Calculated properties

ordered Mg0.75Cd0.25O [Cm] | HSE06 | computed smallest direct gap 3.39 eV
TmCrO3 [Pnma] | HSE06 (remark: 4f levels left out) | computed smallest direct gap 4.52 eV [measured: optical gap 3.29 eV (from a Tauc plot for a direct gap, at an unstated temperature, by diffuse reflectance, on a powder)]
potassium tetrafluoromanganate(III) (KMnF4) [P4/mmm] | HSE06 | computed smallest direct gap 3.82 eV | ρ_calc 2.94 g/cm3 | energy relative to competing phases 67 meV atom⁻¹
Ca5Te4S [I-4m2] | HSEsol | computed smallest direct gap 3.48 eV | computed electronic band gap Eg with SOC included 3.33 eV | ρ_calc 3.30 g/cm3 | energy relative to competing phases 288 meV atom⁻¹
Ga2Si3O8 [P-1], no spin | r²SCANh | computed smallest direct gap 5.08 eV | ρ_calc 3.16 g/cm3
NiTi2O5 [C2/c] | r²SCAN+U | computed smallest direct gap 2.82 eV
strontium gallium sulfide (SrGa2S4) [Cccm] | r2SCAN | computed smallest direct gap 3.22 eV
Sr5Ta4O15 [P-3m1] | HSE06 | computed smallest direct gap 4.51 eV | computed electronic band gap Eg with SOC included 4.39 eV [measured: band gap 4.51 eV (powder, optical absorption), band gap 4.75 eV (hexagonal, powder)]
Cu2SiSe2S [Cmc21] | HSE06 | computed smallest direct gap 2.20 eV | computed electronic band gap Eg with SOC included 1.93 eV | ρ_calc 4.81 g/cm3 | energy relative to competing phases 22 meV atom⁻¹
MgZnTeS [P3m1] | HSE06 | computed smallest direct gap 2.42 eV | computed electronic band gap Eg with SOC included 2.13 eV
LiSrYS3 [Cmcm] | HSE06 | computed smallest direct gap 3.01 eV
CaTi2SnO6 [Pmn21] | HSE06 | computed smallest direct gap 2.17 eV | computed electronic band gap Eg with SOC included 2.17 eV | ρ_calc 4.89 g/cm3 | energy relative to competing phases 111 meV atom⁻¹
LiCd2InTe4 [I-42m] | HSE06 | computed smallest direct gap 2.00 eV
mercury(I) nitrate (HgNO3) [P21] | HSE06+D3 | computed smallest direct gap 4.45 eV | ρ_calc 5.61 g/cm3 | energy relative to competing phases 6 meV atom⁻¹
Rb2CuSb [Cmcm] | r²SCAN+rVV10 | computed smallest direct gap 1.50 eV | computed electronic band gap Eg with SOC included 1.48 eV
ZnNiF6 [R-3] | HSE06 | computed smallest direct gap 3.69 eV
SrCaSi [Pnma] | HSE06 | computed smallest direct gap 0.86 eV
Mg2Cd2TeSe3 [C2] | HSEsol | computed smallest direct gap 2.29 eV | computed electronic band gap Eg with SOC included 2.12 eV | ρ_calc 4.67 g/cm3 | energy relative to competing phases 51 meV atom⁻¹
magnesium carbodiimide (MgCN2) [R-3m] | r2SCAN | computed smallest direct gap 5.19 eV
rhombohedral BiAlO3 [R3c] | HSE06 | computed smallest direct gap 4.08 eV
La2NiO4 [Cmce] | r²SCAN+U | computed smallest direct gap 3.05 eV | computed electronic band gap Eg with SOC included 2.48 eV [measured: band gap 4.0 eV (charge-transfer gap from optical and X-ray absorption spectra)]
Ag3PbF6 [Cmmm] | HSE06 | computed smallest direct gap 1.23 eV
ordered Mg0.75Zn0.25Se [Pmn21] | HSE06 | computed smallest direct gap 3.31 eV | ρ_calc 3.69 g/cm3 | energy relative to competing phases 8 meV atom⁻¹
BaIn2Te2S2 [Cccm] | HSE06 | computed smallest direct gap 2.73 eV